BaMnSbAs in Cmcm; r2SCAN; maximum on-site magnetic moment 4.00 μ_B; magnetization 0.00 T; magnitude of the spin polarisation P at the Fermi energy 0.0 %; E(lowest non-FM order) − E(FM) -352.5 meV per magnetic atom
MnFe₂TcO₆ in R32, no. 155; r2SCAN+U; maximum on-site magnetic moment 4.03 μ_B; magnetization 0.00 T; E(lowest non-FM order) − E(FM) -258 meV per magnetic atom
Ba₃MnO₄ in P2₁, no. 4; r2SCAN+rVV10; maximum on-site magnetic moment 3.78 μ_B; magnetization 0.00 T; E(lowest non-FM order) − E(FM) -3.2 meV per magnetic atom
Sr₂TiReO₆ in P4/mmm, no. 123; r2SCAN+U; maximum on-site magnetic moment 1.05 μ_B; magnetization 0.00 T; E(lowest non-FM order) − E(FM) -296 meV per magnetic atom
μ-Mo₆Fe₇; PBE; maximum on-site magnetic moment 1.71 μ_B; magnetization 0.15 T; magnitude of the spin polarisation P at the Fermi energy 3 %; E(lowest non-FM order) − E(FM) -10 meV per magnetic atom
BaLaFeTiO6 in F-43m; r2SCAN+U; maximum on-site magnetic moment 3.99 μ_B; magnetization 0.00 T; E(lowest non-FM order) − E(FM) -20 meV per magnetic atom
Ca₄FeO₅ in C2/m, no. 12; PBE+U; maximum on-site magnetic moment 3.44 μ_B; magnetization 0.00 T; E(lowest non-FM order) − E(FM) -16 meV per magnetic atom
CoRh2Pt2 in I4/mmm; r2SCAN (remark: the magnetic order is undecided); maximum on-site magnetic moment 2.23 μ_B; magnetization 0.00 T; magnitude of the spin polarisation P at the Fermi energy 0.0 %; E(lowest non-FM order) − E(FM) -3.3 meV per magnetic atom
Mn4Si in Immm; r2SCAN; maximum on-site magnetic moment 3.43 μ_B; magnetization 0.00 T; magnitude of the spin polarisation P at the Fermi energy 0.0 %; E(lowest non-FM order) − E(FM) -192.1 meV per magnetic atom
AgPdMoCl6 in P21212; r2SCAN+U+rVV10; maximum on-site magnetic moment 2.09 μ_B; magnetization 0.00 T; E(lowest non-FM order) − E(FM) -89.6 meV per magnetic atom
V₂OF₂ in C2/c, no. 15; r2SCAN+U+rVV10; maximum on-site magnetic moment 2.13 μ_B; magnetization 0.00 T; E(lowest non-FM order) − E(FM) -124 meV per magnetic atom
EuThIr₄ in F-43m, no. 216; r2SCAN (remark: the magnetic order is undecided); maximum on-site magnetic moment 6.70 μ_B; magnetization 0.71 T; magnitude of the spin polarisation P at the Fermi energy 55 %; E(lowest non-FM order) − E(FM) 3 meV per magnetic atom
Ba₃MnNb₂O₉ in P-3m1, no. 164; r2SCAN+U; maximum on-site magnetic moment 4.23 μ_B; magnetization 0.00 T; E(lowest non-FM order) − E(FM) -4 meV per magnetic atom [observed: ordered moment = 4.91 μB (for Mn, 1.5 K, neutron powder diffraction), saturation moment per atom = 0.3267 μB (polycrystal, in a saturating field, 1.5 K, dc magnetization up to 35 T)]
Rb₂KMoF₆ in Fm-3m, no. 225; r2SCAN (remark: the magnetic order is undecided); maximum on-site magnetic moment 1.70 μ_B; magnetization 0.19 T; E(lowest non-FM order) − E(FM) 0.0 meV per magnetic atom
L10-ordered MnGa; r2SCAN; maximum on-site magnetic moment 3.44 μ_B; magnetization 0.00 T; magnitude of the spin polarisation P at the Fermi energy 0.0 %; E(lowest non-FM order) − E(FM) -73 meV per magnetic atom [observed: MnGa (L1_0, P4/mmm): saturation magnetisation = 0.78 T]
YFe₄Al₈ in I4/mmm, no. 139; PBE; maximum on-site magnetic moment 1.45 μ_B; magnetization 0.00 T; magnitude of the spin polarisation P at the Fermi energy 0.0 %; E(lowest non-FM order) − E(FM) -3 meV per magnetic atom
LiFeF₄ in I4₁md, no. 109; PBE0; maximum on-site magnetic moment 4.06 μ_B; magnetization 0.00 T; E(lowest non-FM order) − E(FM) -40 meV per magnetic atom
AgTiF6 in I4/mmm; r2SCAN; maximum on-site magnetic moment 0.65 μ_B; magnetization 0.00 T; E(lowest non-FM order) − E(FM) -1.3 meV per magnetic atom
K₃Sr₂IrO₆ in C2/m, no. 12; r2SCAN; maximum on-site magnetic moment 0.87 μ_B; magnetization 0.00 T
Mn₂CuBe in P4/nmm, no. 129; r2SCAN+rVV10; maximum on-site magnetic moment 3.46 μ_B; magnetization 0.00 T; magnitude of the spin polarisation P at the Fermi energy 0.0 %
Na₂NiF₅ in Immm, no. 71; r2SCAN+U; maximum on-site magnetic moment 0.89 μ_B; magnetization 0.00 T; E(lowest non-FM order) − E(FM) -91 meV per magnetic atom
ReTcF₈ in P4/mmm, no. 123; r2SCAN+rVV10; maximum on-site magnetic moment 1.58 μ_B; magnetization 0.00 T; E(lowest non-FM order) − E(FM) -135 meV per magnetic atom
PuO2(OH)2·4H2O in P1; r2SCAN+rVV10 (remark: the magnetic order is undecided); maximum on-site magnetic moment 1.62 μ_B; magnetization 0.13 T
Cd₂CoO₄ in Imma, no. 74; r2SCAN+U; maximum on-site magnetic moment 1.03 μ_B; magnetization 0.00 T; E(lowest non-FM order) − E(FM) -4 meV per magnetic atom
BaEuSiO₄ in Cm, no. 8; PBE; maximum on-site magnetic moment 6.61 μ_B; magnetization 0.73 T; magnitude of the spin polarisation P at the Fermi energy 100 %; E(lowest non-FM order) − E(FM) 1 meV per magnetic atom
MnCoGe in P4/nmm; r2SCAN (remark: the magnetic order is undecided); maximum on-site magnetic moment 3.15 μ_B; magnetization 1.30 T; magnitude of the spin polarisation P at the Fermi energy 13 %; E(lowest non-FM order) − E(FM) 2.2 meV per magnetic atom [observed: MnCoGe (TiNiSi type, Pnma): saturation moment per atom = 1.29 μB; MnCoGe (hexagonal Ni2In-type, P63/mmc): ordered moment = 2.4 μB (for Mn, NMR)]
BaTmFe₄O₇ in C2, no. 5; r2SCAN+U (remark: 4f moments left out); maximum on-site magnetic moment 3.54 μ_B; magnetization 0.00 T; E(lowest non-FM order) − E(FM) -46 meV per magnetic atom
MnO in I-4m2, no. 119; r2SCAN; maximum on-site magnetic moment 3.86 μ_B; magnetization 0.00 T; E(lowest non-FM order) − E(FM) -277 meV per magnetic atom [observed: MnO (Fm-3m): ordered moment = 4.58 μB (for Mn)]
MnScTiO₄ in C2/c, no. 15; r2SCAN+U; maximum on-site magnetic moment 4.07 μ_B; magnetization 0.00 T; E(lowest non-FM order) − E(FM) -17.9 meV per magnetic atom
CoFe₂O₄ in P4₁22, no. 91; HSE06; maximum on-site magnetic moment 3.98 μ_B; magnetization 0.48 T; E(lowest non-FM order) − E(FM) -200 meV per magnetic atom [observed: CoFe2O4 (spinel, Fd-3m): saturation magnetisation = 0.5 T (300 K)]
NiAs-type MnTe; HSE06; maximum on-site magnetic moment 4.53 μ_B; magnetization 0.00 T; E(lowest non-FM order) − E(FM) -100 meV per magnetic atom [observed: ordered moment = 5 μB (NiAs type, for Mn)]
GdPtSi in I41md; r2SCAN; maximum on-site magnetic moment 7.09 μ_B; magnetization 0.00 T; magnitude of the spin polarisation P at the Fermi energy 0.0 %; E(lowest non-FM order) − E(FM) -1 meV per magnetic atom